Computed values

When CrVTi (space group Imma) is calculated with GGA-PBEsol, the elastic Debye temperature θD is 427.4 K. We ran r²SCAN on Sc6TeO12 (space group R-3) and found that its electron band mass is 1.77 m_0. When C22Br14 (space group C2/m) is calculated with HSE06+D3, the calculated band gap is 2.69 eV. We ran r²SCAN on Cr2CdGeO6 (space group R3) and found that its shear modulus (VRH average) is 94.08 GPa, its Young's modulus (Voigt–Reuss–Hill average) is 245.6 GPa, its elastic stiffness c11 is 357.2 GPa, its elastic stiffness c12 is 171.2 GPa, its elastic stiffness c13 is 137.1 GPa and its elastic stiffness c33 is 299.7 GPa. We ran r²SCAN on BiAlSr2O6 (space group I4/m) (remark: doubtful) and found that its harmonic average of the effective mass of holes over crystal directions is 1.276 m_0. When Ga8Se5S3 (space group P3m1) is calculated with MACE-MPA-0+D3(BJ) (machine-learned potential), the shear modulus (VRH average) is 22.01 GPa, the Young's modulus (Voigt–Reuss–Hill average) is 55.43 GPa, the elastic stiffness c11 is 101.4 GPa, the elastic stiffness c12 is 31.75 GPa, the elastic stiffness c13 is 14.04 GPa and the elastic stiffness c33 is 49.85 GPa. When unstrained C6H14N4O6 (P21/c) is measured, the volume is 9.32 Å³/atom (200 K, diffraction). When C6H14N4O6 (space group P2_1/c) (+4.5% equibiaxial strain in (100)) is calculated with r2SCAN+D3(BJ), the V/N is 8.7 A^3/atom. When PbGe3SSe3 (space group Cm) is calculated with HISS, the calculated band gap is 0.82 eV. When NiPd4Co5 (space group P3m1) is calculated with PET-OMat-S (machine-learned potential), the lowest zone-center optical phonon frequency (negative if imaginary) is 36.41 cm^-1. When Sn5C4O (space group R-3m) is calculated with HSE12s, the V/N is 13.7 A^3/atom. Measurements on PtS (P42/mmc) find a formation enthalpy of -81.6 kJ/mol (cooperite). When PtS (space group P42/mmc) is calculated with HSE (remark: doubtful: it includes the strain energy of another functional's geometry), the E_form is -0.63 eV/atom. We ran AM05 on Ga5FeTa (space group P4/mmm) and found that its reflectance R at λ = 589 nm is 52.45 %, its n at 589 nm is 3.308, its extinction coefficient at 589 nm is 3.045, its n at 193 nm is 1.253 and its extinction coefficient at 193 nm is 3.068. We ran HSEsol on W3NbS4Se4 (space group Imm2) (uniaxially strained by +1% along [001]) and found that its density of states N(E) averaged over approximately EF ± 0.4 eV is 0.228 states/eV per atom. We ran HSEsol on ScAuTe2 (space group I-42d) (using the AgScTe2 cell parameters) and found that its calculated band gap is 1.69 eV. When AlGaNSb (space group Cm) (Cm site ordering, fraction of unlike pairs = 58%) is calculated with BEEF-vdW (remark: doubtful: it includes the strain energy of another functional's geometry), the relative energy E_rel (reference: Pmc21 ordering) is 30.23 meV atom⁻¹. We ran rVV10 on SnBr4 (space group C2/c) (at 8 gigapascals) and found that its electron band mass is 0.30 m_0. We ran MACE-MPA-0 (machine-learned potential) on AlNbHf2 (space group Cmcm) and found that its shear modulus (VRH average) is 62.45 GPa, its Young's modulus (Voigt–Reuss–Hill average) is 163.1 GPa, its Voigt-Reuss-Hill Poisson ratio ν_VRH is 0.305, its longitudinal wave velocity of the polycrystalline aggregate is 4.638 km/s, its polycrystalline transverse sound velocity is 2.455 km/s and its elastic Debye temperature θD is 305.6 K. We ran r²SCAN on CsHgGaF6 (space group P312) and found that its E_form is -2.53 eV/atom. We ran r²SCAN on SnIn5Sb2AsTe (space group P1) (+3% equibiaxial strain in (001)) and found that its maximum distance from Sb to its first-shell neighbors is 2.913 Å and its strain component in the direction normal to (001) is -2.604 %. When TaAlN (space group P4/nmm) is calculated with r²SCAN, the crystal density is 9.365 g/cm3, the mean nearest-neighbour (NN) spacing is 2.310 Å, the lattice parameter a is 2.931 Å, the lattice parameter c is 9.161 Å and the first-shell ⟨d⟩ at the Al site is 2.646 Å. When HfBaSb2O8 (space group C2/m) (-1.5% equibiaxial strain in (001)) is calculated with GGA-PBEsol, the V/N is 16.5 A^3/atom. When CoNaRb2H6 (space group P-3m1) ([0001], [1-100] shear strain component = +3.6%) is calculated with HSE, the calculated Eg (direct) is 4.183 eV, the median optical transition energy is 8.257 eV, the energy difference ΔE with respect to the unstrained lattice is 0.323 meV atom⁻¹ and the shearing stress (τ) is 0.167 GPa. We ran WC on MoNb3ZrN5 (space group Imm2) and found that its density of states N(E) averaged over approximately EF ± 0.2 eV is 0.345 states/eV per atom. When PdCa8 (space group Fm-3m) is calculated with HSE, the V/N is 40.5 A^3/atom. We ran vdW-DF2 on W3Si5C8 (space group P3m1) and found that its density of states N(E) averaged over approximately EF ± 0.4 eV is 0.366 states/eV per atom. We ran r2SCAN+SOC on Ga2Ti3 (space group P4/mbm) (remark: doubtful: it includes the strain energy of another functional's geometry) and found that its E_form is -0.46 eV/atom. When bcc Pb (uniaxially strained by -0.5% along [001]) is calculated with GGA-PBEsol, the density of states N(E) averaged over approximately EF ± 0.2 eV is 0.574 states/eV per atom, the mean Fermi velocity ⟨vF⟩ is 13.51 10⁵ m/s, the energy difference ΔE with respect to the unstrained lattice is -0.253 meV atom⁻¹ and the tension-positive uniaxial stress is 0.318 GPa. We ran PET-MAD-S 1.6 (machine-learned potential) on Ti5TeS3 (space group Cm) and found that its shear modulus (VRH average) is 51.63 GPa, its Young's modulus (Voigt–Reuss–Hill average) is 130.1 GPa, its Voigt-Reuss-Hill Poisson ratio ν_VRH is 0.260, its longitudinal wave velocity of the polycrystalline aggregate is 5.698 km/s, its polycrystalline transverse sound velocity is 3.246 km/s and its elastic Debye temperature θD is 414.2 K. When GaSb4P2As3 (space group R3m) is calculated with r²SCAN, the V/N is 33.3 A^3/atom. We ran r2SCAN+rVV10 on Ni5GaP (space group P4/mmm) (+1.6% biaxial strain in the (100) plane) and found that its density of states N(E) averaged over approximately EF ± 0.2 eV is 0.175 states/eV per atom, its energy difference ΔE with respect to the unstrained lattice is 5.410 meV atom⁻¹ and its avg. in-plane stress (+ = tension) is 4.660 GPa. We ran PET-OMat-S (machine-learned potential) on Ti3HfO8 (space group Cm) (-1% equibiaxial strain in (001)) and found that its V/N is 12.2 A^3/atom. When CoRuTa (space group P6_3/mmc) is calculated with PET-OMat-S (machine-learned potential), the B0 is 242 GPa.